Compound & Symmetry & Case & Theory & Theoretical smallest direct gap [eV] & experiment \\
\hline
monoclinic Zn$_4$HfSnO$_8$ & P2/m, #10 & at the lattice parameters of Cd$_4$HfSnO$_8$ & PBE0@PBE & 3.594 & - \\
monoclinic KO$_3$Cl & P2$_1$/m, #11 & - & RPBE & 5.538 & band gap = 8.0 eV (reflection and photoemission yield spectra) \\
Cu2O & Pn-3m & - & GW (G0W0@LDA) & 1.384 & band gap = 2.17 eV (0 K) \\
monoclinic Zr$_2$GeSiO$_8$ & C2/m, #12 & - & HSEsol & 2.882 & - \\
Pt3Ta2Se8 & Pbam & -1% biaxial strain in the (001) plane & PBE0@PBE & 1.921 & - \\
monoclinic NbVO$_5$ & Cm, #8 & (001) plane strained biaxially by -3.6% & GGA-PBEsol & 1.994 & - \\
hexagonal diamond Si & P6$_3$/mmc, #194 & - & HSE06 & 1.801 & Si (Fd-3m): smallest direct gap = 3.4 eV (300 K) \\
rhombohedral K$_2$SeCl$_3$I$_3$ & R3m, #160 & at 2 GPa & HSE06@PBE & 1.892 & - \\